Task: estimate the HSE06 hybrid DFT result for FeAlCrO₄ (Imma, orthorhombic).
Answer: calculated smallest direct gap 2.99 eV, ρ_calc 4.70 g/cm³ and signed distance to the hull of all other phases (positive above) -1 meV per atom

Q: What does HSE06 hybrid DFT give for SrLaZnRuO₆ (Pc, monoclinic)?
A: The calculated smallest direct gap is 2.79 eV.

Q: What does r2SCAN+U give for GaMoF6 (R-3)?
A: The calculated smallest direct gap is 4.40 eV.

Q: What does r2SCAN meta-GGA give for Ca₂LaSbO₆ (Pc, monoclinic) (non-spin-polarized)?
A: The calculated smallest direct gap is 4.94 eV.

Q: What does HSE06 hybrid DFT give for SrBe₂N₂ (I4/mcm, tetragonal)?
A: The calculated smallest direct gap is 3.18 eV.

Q: What does HSE06 hybrid DFT give for Gd₃SbO₃ (C2/m, monoclinic)?
A: The calculated smallest direct gap is 1.21 eV.

Task: estimate the HSE06 hybrid DFT result for Sc6TeO12 (R-3).
Answer: calculated smallest direct gap 5.40 eV

Task: estimate the HSE06 hybrid DFT result for Al₂SiS (I4̄2d, tetragonal).
Answer: calculated smallest direct gap 2.15 eV

Q: What does HSE06 hybrid DFT give for C₂N₂ (Pbca, orthorhombic)?
A: The calculated smallest direct gap is 6.23 eV.

Q: What does HSE06 hybrid DFT give for SrCa₂Ti₂O₇ (I4/mmm, tetragonal)?
A: The calculated smallest direct gap is 3.76 eV.

Task: estimate the HSE06 hybrid DFT result for AgMg2InTe4 (I-42m).
Answer: calculated smallest direct gap 2.01 eV and calculated fundamental gap including spin–orbit effects 1.75 eV

Task: estimate the HSE06 hybrid DFT result for In3AlP4 (I-42m).
Answer: calculated smallest direct gap 2.00 eV, ρ_calc 4.24 g/cm³ and signed distance to the hull of all other phases (positive above) 5 meV per atom
In experiments on In3AlP4 (alloy, P63mc), the band gap is 2.05 eV (nanostructure, 300 K, cathodoluminescence).

Task: estimate the HSE06 hybrid DFT result for PbSb2O6-type SrSb₂O₆.
Answer: calculated smallest direct gap 5.06 eV

Task: estimate the HSE06 hybrid DFT result for TiGeO4 (P-421m).
Answer: calculated smallest direct gap 3.26 eV

Task: estimate the HSE06 hybrid DFT result for K₂CN₂ (C2/m, monoclinic).
Answer: calculated smallest direct gap 4.74 eV

Task: estimate the HSE06 hybrid DFT result for RbSrCl₃ (Pm3̄m, cubic).
Answer: calculated smallest direct gap 6.22 eV